Computed values

CrRhPtPd (P4mm); DFT (PBEsol); V/N: 14 Å³/atom
Al7NSb6 (I-4m2); DFT (PBEsol); V/N: 25 Å³/atom
Fe8Co3Pt2Ni3 (Amm2), +0.8% biaxial strain in the (100) plane; PET-OMat-S (machine-learned potential); V/N: 12 Å³/atom
NpN (Fm-3m); DFT (PBEsol); V/N: 14 Å³/atom
vacancy-ordered double perovskite Rb2SeBr6 (Fm-3m), -1.2% uniaxial strain along [111]; r2SCAN meta-GGA; V/N: 33 Å³/atom
MnAuIn (I4mm); PET-OMat-S (machine-learned potential); V/N: 18 Å³/atom
Y3LuSc2O9 (P3m1); r2SCAN meta-GGA; V/N: 13 Å³/atom
ZrMn2Zn3 (P4/mmm); DFT (PBEsol); V/N: 15 Å³/atom
ZrAl3-type Pd3In, -1% biaxial strain in the (110) plane; DFT (PBEsol); V/N: 16 Å³/atom
D022 VAl3 (I4/mmm), +1% biaxial strain in the (110) plane; DFT-LDA; V/N: 14 Å³/atom
TiPo (P63/mmc); optB88-vdW; V/N: 24 Å³/atom; vs lab value: volume 22.66 Å³/atom (diffraction)
Hf5Zn4Al (P4/mmm); HSE06 hybrid DFT; V/N: 18 Å³/atom
ordered In0.75Ga0.25As0.5Sb0.5 (Pm); MACE-MPA-0 (machine-learned potential); V/N: 32 Å³/atom
Pt3Ni4Cu (I4/mmm), at 5 GPa; r2SCAN meta-GGA (remark: doubtful); V/N: 12 Å³/atom
Xe (P63/mmc), at 1.5 GPa; rVV10; V/N: 47 Å³/atom
LiCd2GaS4 (I-4); HSE06 hybrid DFT; V/N: 23 Å³/atom
CoAl (P213); DFT (PBEsol); V/N: 12 Å³/atom
Pt2PdFe9 (P4/mmm); PET-OMat-S (machine-learned potential); V/N: 13 Å³/atom
4Hb-TaS2 (P63/mmc), +1% biaxial strain in the (0001) plane; r2SCAN+D3(BJ); V/N: 19 Å³/atom; vs lab value: unstrained TaS2 (Fmm2): volume 35.06 Å³/atom (diffraction)
CsCdIrCl6 (P312); SevenNet-l3i5+D3(BJ) (machine-learned potential); V/N: 31 Å³/atom
RbSnTe2 (I4/mcm); SevenNet-l3i5 (machine-learned potential); V/N: 38 Å³/atom
Au5In4Bi (P3m1); PET-OMAD-S (machine-learned potential); V/N: 23 Å³/atom
C24H18NPS (P-1); MACE-MPA-0+D3(BJ) (machine-learned potential); V/N: 11 Å³/atom; vs lab value: volume 10.67 Å³/atom (293 K, diffraction)
Si2H2Cl4 (P21/c); r2SCAN+rVV10; V/N: 23 Å³/atom